According to HSE, vacancy-ordered double perovskite cesium hexachlorotitanate has a calculated minimum direct band gap of 3.59 eV.
At the HSE level, AgIn2Te3I (space group Cm) shows a calculated minimum direct band gap of 1.27 eV.
According to HSE, chalcopyrite AgAlSe2 (space group I-42d) has a calculated minimum direct band gap of 2.31 eV. In experiments on AgAlSe2 (I-42d), the band gap is 2.55 eV.
At the HSE level, K2TiBr6 (space group Fm-3m) shows a calculated minimum direct band gap of 2.56 eV.